{"compound": "Ra2BaAsAt3", "space_group": "#47", "method": "r²SCAN", "mean atomic volume [Å³ per atom]": 52.2}
{"compound": "CoPd2", "space_group": "#71", "method": "r²SCAN", "mean atomic volume [Å³ per atom]": 13.9}
{"compound": "Li2MgPtSi", "space_group": "#160", "method": "r²SCAN", "mean atomic volume [Å³ per atom]": 15.0}
{"compound": "MoReCl7", "space_group": "#12", "method": "r2SCAN+rVV10", "mean atomic volume [Å³ per atom]": 23.8}
{"compound": "Ba3V2S8", "space_group": "#166", "method": "r²SCAN", "mean atomic volume [Å³ per atom]": 26.3}
{"compound": "FeZrO3F2", "space_group": "C2/c", "method": "r²SCAN", "mean atomic volume [Å³ per atom]": 12.2}
{"compound": "NiCoF5", "space_group": "#9", "method": "r2SCAN+U", "mean atomic volume [Å³ per atom]": 11.2}
{"compound": "HfNbIr3Zn", "space_group": "P4/nmm", "method": "r²SCAN", "mean atomic volume [Å³ per atom]": 15.6}
{"compound": "GdNb4C5", "space_group": "#166", "method": "r²SCAN", "mean atomic volume [Å³ per atom]": 12.1}
{"compound": "La6O5I6", "space_group": "#25", "method": "r2SCAN+rVV10", "mean atomic volume [Å³ per atom]": 27.6}
{"compound": "cesium nonachlorodithallate(III)", "space_group": "#167", "method": "r2SCAN+rVV10", "mean atomic volume [Å³ per atom]": 30.3, "observed": "volume = 30.91 Å³/atom (diffraction)"}
{"compound": "Na2CdSe2", "space_group": "#164", "method": "r2SCAN+rVV10", "mean atomic volume [Å³ per atom]": 24.6}
{"compound": "RuMo2Te4", "space_group": "#2", "system": "spin polarization neglected", "method": "r2SCAN+rVV10", "mean atomic volume [Å³ per atom]": 25.2}
{"compound": "BiPt3Se5", "space_group": "P31c", "method": "r²SCAN", "mean atomic volume [Å³ per atom]": 22.1}
{"compound": "Cd2GeSi3As4", "space_group": "#1", "method": "r²SCAN", "mean atomic volume [Å³ per atom]": 23.4}
{"compound": "nickel monophosphide", "space_group": "#139", "system": "spin polarization neglected", "method": "r2SCAN+rVV10", "mean atomic volume [Å³ per atom]": 15.1, "observed": "NiP (Pbca): volume = 12.72 Å³/atom (diffraction)"}
{"compound": "CsKPa2Se6", "space_group": "P-6m2", "method": "r2SCAN+rVV10", "mean atomic volume [Å³ per atom]": 34.5}
{"compound": "Cr3F8", "space_group": "#12", "method": "r2SCAN+U", "mean atomic volume [Å³ per atom]": 14.3}
{"compound": "BaEuSc2O5", "space_group": "P4/mmm", "method": "GGA-PBE", "mean atomic volume [Å³ per atom]": 14.8}
{"compound": "NaFe(PO4)F", "space_group": "#15", "method": "r2SCAN+U", "mean atomic volume [Å³ per atom]": 11.3, "observed": "NaFe(PO4)F (Pbcn): volume = 12.87 Å³/atom (293 K, diffraction)"}
{"compound": "LuCoSi", "space_group": "P63mc", "method": "r²SCAN", "mean atomic volume [Å³ per atom]": 16.3}
{"compound": "Mo3Ni3SiP2", "space_group": "#189", "method": "r²SCAN", "mean atomic volume [Å³ per atom]": 12.2}
{"compound": "CrMnAs2", "space_group": "#164", "method": "GGA-PBE", "mean atomic volume [Å³ per atom]": 16.0}
{"compound": "vanadium dioxide", "space_group": "#227", "method": "GGA-PBE", "mean atomic volume [Å³ per atom]": 22.9, "observed": "VO2 (P21/c): volume = 9.84 Å³/atom (diffraction)"}